First-principles data

PbSrTi2O6 (#99) was studied in WC, where its cell volume per atom equals 12.1 Å³/atom.
Li2TaNbO6 (C2) (+2% uniaxial strain along [001]) was studied in GGA-PBEsol, where its hole eff. mass (directional harmonic avg.) equals 1.530 m_e, its strain energy equals 1.072 meV/atom and its σ (uniaxial, tension positive) equals 1.912 GPa.
In2GaSe3 (#12) ((001) biaxial strain, ε = -3%) was studied in PBE+D3(BJ), where its lattice parameter a equals 11.08 Å, its b lattice parameter equals 3.893 Å, its unit-cell edge length c equals 14.88 Å, its ρ equals 5.911 g cm⁻³, its avg. NN distance r_NN equals 2.565 Å and its min. In–1NN distance equals 2.636 Å.
hexagonal boron nitride (+1.6% strain applied along the [11-20] axis) was studied in rev-vdW-DF2, where its unit-cell edge length c equals 6.553 Å, its ρ equals 2.277 g cm⁻³, its avg. NN distance r_NN equals 1.449 Å, its min. B–1NN distance equals 1.449 Å, its longest center-to-vertex distance in the B coordination polyhedron equals 1.463 Å and its average transverse strain equals -0.138 %. Measurements on unstrained BN (hexagonal (h-BN), P63/mmc) find a = 2.504, c = 6.666 Å. Measurements on unstrained BN (hexagonal, P63/mmc) find a density of 2.27 g/cm³ (theoretical density).
Within LDA, rock-salt GaN (Fm-3m) is found to have a cell volume per atom of 9.3 Å³/atom. When GaN (P63mc) is measured, the volume is 11.52 Å³/atom (diffraction).
CoNi2B3 (#38) was studied in r²SCAN, where its lattice parameter a equals 8.906 Å, its b lattice parameter equals 2.902 Å, its unit-cell edge length c equals 7.243 Å, its ρ equals 7.406 g cm⁻³ and its avg. NN distance r_NN equals 1.929 Å.
Within r²SCAN, ZrTi2 (#191) ((0001) biaxial strain, ε = +0.5%) is found to have a cell volume per atom of 19.5 Å³/atom.
Within MS2, KNbO3 (P4mm) is found to have a cell volume per atom of 13.2 Å³/atom. When it is measured, the volume is 12.98 Å³/atom (diffraction).
HfTa2Nb3C6 (#8) ((100) biaxial strain, ε = +3%) was studied in GGA-PBEsol, where its longest center-to-vertex distance in the Ta coordination polyhedron equals 2.278 Å and its out-of-plane strain ε_⊥ for the (100) orientation equals -2.045 %.
Within TASK, WSeTe (#186) (-1% strain applied along the [11-20] axis) is found to have a hole eff. mass (directional harmonic avg.) of 0.850 m_e.
Within MACE-MPA-0 (machine-learned potential), PtGe4 (#125) is found to have a compression modulus of 80 GPa.
β-cobalt aluminide (+2% strain applied along the [111] axis) was studied in LDA (VWN), where its DOS near E_F (about ±0.2 eV) equals 0.473 states/eV per atom and its ⟨v_F⟩ equals 3.070 10⁵ m/s.
α-germanium monoselenide (#62) was studied in GGA-PBE, where its calculated band gap equals 0.62 eV. Experiment gives GeSe (Pnma) a band gap of 1.16 eV (orthorhombic).
YLuAl2O6 (#164) (pressurized to 20 GPa) was studied in PET-OMat-S+D3(BJ) (machine-learned potential), where its cell volume per atom equals 10.5 Å³/atom.
Within vdW-DF-C09, AuI (gold monoiodide) (#138) is found to have a hole eff. mass (directional harmonic avg.) of 0.505 m_e.
ordered CsI0.5Br0.5 (#225) ((001) biaxial strain, ε = +0.8%) was studied in GGA-PBE (remark: without LO-TO splitting), where its highest Γ-point phonon frequency equals 60 cm^-1.